Computed values

RuIn3 in P42/mnm was studied in optB88-vdW, where its longitudinal velocity of sound equals 4.27 km s⁻¹, its transverse sound velocity equals 2.42 km s⁻¹ and its T_Debye equals 280 K. As measured, RuIn3 (P42/mnm) has a Debye temperature of 258 K (single crystal, calorimetric, specific heat).
Within r²SCAN+D4, rock-salt zirconium carbide is found to have a G_iso of 174 GPa, an isotropic Young's modulus of 417 GPa, a polycrystalline Poisson's ratio ν of 0.201, a second-order elastic constant C11 of 480 GPa, a second-order elastic constant C12 of 109 GPa and a second-order elastic constant C13 of 109 GPa. As measured, it has a shear modulus of 172 GPa (single crystal, 298 K, carbon-deficient, C/Zr 0.89-0.94), a Young's modulus of 382 GPa (cubic, 293 K), a Poisson's ratio of 0.2, a C11 of 472 GPa (single crystal, 298 K, carbon-deficient, ZrC0.89 to ZrC0.94) and a C12 of 100 GPa (rock salt (B1)).
Within r²SCAN+D4, sphalerite zinc telluride (remark: without LO-TO splitting) is found to have an ω_max(Γ) of 180 1/cm. Experimentally, ZnTe (F-43m) has a highest zone-centre phonon of 177 cm⁻¹ (zinc blende, single crystal, 300 K, off-resonance Raman).
dicalcium cuprate (Ca2CuO3) in Immm was studied in DFT (PBE) (remark: in its own antiferromagnetic order), where its magnetic moment equals 0.00 μ_B/atom.
Within BEEF-vdW, witherite (BaCO3) in Pnma is found to have a theoretical minimum direct band gap of 4.56 eV.
LaCu2 in P6/mmm was studied in rev-vdW-DF2, where its V/N equals 20.5 Å³ per atom. As measured, it has a volume of 20.76 Å³/atom (diffraction).
perovskite potassium zinc fluoride in Pm-3m was studied in r²SCAN+rVV10, where its static k value equals 8.0. When it is measured, the static permittivity is 8.6 (single crystal, infrared reflectivity at room temperature).
Within OFR2, NaCl-type lutetium nitride is found to have a V/N of 13.1 Å³ per atom. In the lab, LuN (Fm-3m) shows a volume of 13.53 Å³/atom (diffraction).